DFT results

Li1 S1 Se1 Y1 (R3m); HSE06 (remark: without LO-TO splitting); highest zone-center phonon: 298 cm-1
Mg2 S2 Se1 Zn1 (Cmc2_1); GGA-PBEsol; bulk modulus: 60 GPa
beryllium zinc sulfide BeZnS2 (R3m), biaxially strained by +1.6% in the (0001) plane; HSE06; calculated band gap: 4.05 eV
hexagonal-diamond Ge, biaxially strained by +0.8% in the (0001) plane; r²SCAN; lattice constant a: 4.027 Å; lattice constant c: 6.581 Å; density: 5.219 g/cm³; mean distance to the nearest neighbour: 2.465 Å; shortest distance from Ge to its first shell of neighbours: 2.465 Å; longest distance from Ge to its first shell of neighbours: 2.470 Å [experiment: Ge (P63/mmc): a = 3.986, c = 6.577 Å (nanostructure, synchrotron X-ray diffraction); unstrained Ge (Fd-3m): density 5.323 g/cm³ (at STP)]
intermetallic Mg6IrRh2 (P-3m1); PET-OMAD-S (machine-learned potential); bulk modulus: 82 GPa
intermetallic Sc2CuSn (P4/mmm); optPBE-vdW; formation energy: -0.42 eV/atom
2H-ZnS, uniaxial [1-100] strain of +2.25%; GGA-PBEsol; volume: 19.4 Å³/atom [experiment: unstrained ZnS (P63mc): volume 19.81 Å³/atom (diffraction)]
Cl1 Cs2 O6 Sc1 (Fm-3m); HSE06; calculated smallest direct gap: 1.842 eV
As1 Ga4 N1 P2 (Pmm2), using the Ga4NP2Sb cell parameters; HISS+SOC; calculated smallest direct gap: 1.153 eV
Mg3RhCu2 (P4/mmm); LDA; bulk modulus: 98 GPa
NaBaAs (P63/mmc); optPBE-vdW; volume: 31.4 Å³/atom
L12 TiPd3 (Pm-3m), biaxially strained by +1% in the (001) plane; rVV10; density of states within about 0.2 eV of the Fermi level: 0.740 states/eV per atom; mean Fermi velocity: 1.818 10⁵ m/s; energy relative to the unstrained cell: 1.884 meV/atom; mean in-plane stress, positive in tension: 2.267 GPa
strontium calcium sulfide SrCaS2 (R-3m), biaxially strained by +2% in the (10-10) plane; HSE06; calculated band gap: 3.39 eV
tungsten boride W2B (I4/mcm); r2SCAN+SOC; volume: 12.3 Å³/atom [experiment: volume 12.26 Å³/atom (diffraction)]
barium palladium zinc silicide BaPdZn2Si (I4mm); PET-OMat-S (machine-learned potential); lowest optical phonon at the zone centre (negative if imaginary): 82.95 cm⁻¹
intermetallic Sc4InAl (P-6m2); RPA@r2SCAN; formation energy: -0.39 eV/atom
LuSc2Sn3O6 (C2/m); r²SCAN; density: 6.445 g/cm³; mean distance to the nearest neighbour: 2.179 Å; lattice constant a: 5.639 Å; lattice constant b: 9.759 Å; lattice constant c: 6.973 Å; β of the conventional cell: 105.7 °
RhAsSe (P213); r²SCAN; lowest optical phonon at the zone centre (negative if imaginary): 128.6 cm⁻¹; mean electronic relative permittivity: 18.74; long-wavelength refractive index (mean over directions): 4.329; birefringence (extraordinary less ordinary index): 0.000
GaBNAs (P-6m2), -1% biaxial strain in the (0001) plane; HSE06+D3; calculated band gap: 0.54 eV
CaMgSF2 (P4mm); mTASK; calculated smallest direct gap: 5.771 eV
intermetallic VPdNi (P-6m2); r2SCAN+rVV10; density of states within about 0.2 eV of the Fermi level: 0.712 states/eV per atom; mean Fermi velocity: 4.265 10⁵ m/s
intermetallic WRuIr2 (Amm2); r²SCAN; formation energy: -0.34 eV/atom
VFeIrPt (Pmmm); r²SCAN (remark: doubtful); magnetic moment: 0.43 μB/atom
RaPdI6 (R-3m); LAK; volume: 42.2 Å³/atom
intermetallic Ti2Fe (Cmcm); HSE06; volume: 14.0 Å³/atom
barium zinc fluoride Ba2ZnF6 (P-3m1); mBEEF; formation energy: -3.63 eV/atom
Ta3TiN2 (P3m1); AM05; volume: 12.9 Å³/atom
zirconium tantalum aluminum carbide ZrTaAlC (P6_3mc); GGA-PBEsol; volume: 15.4 Å³/atom
BaSeBr (Immm), -4.5% uniaxial strain along [010], other dimensions held; r²SCAN (remark: without LO-TO splitting); highest zone-center phonon: 270 cm-1
intermetallic VNb2 (I4/mmm); SCAN+rVV10; density of states within about 0.2 eV of the Fermi level: 1.530 states/eV per atom; mean Fermi velocity: 4.046 10⁵ m/s
hafnium titanium silicide HfTiSi (I4/mmm); HSE06; formation energy: -0.77 eV/atom
calcium gallium nitride Ca3GaN (Pm-3m); SevenNet-l3i5 (machine-learned potential); shear modulus (Hill average): 34.68 GPa; Young's modulus (Hill average): 85.57 GPa; elastic constant C11: 105.3 GPa; elastic constant C12: 27.72 GPa; elastic constant C44: 32.18 GPa; Poisson's ratio (Hill average): 0.234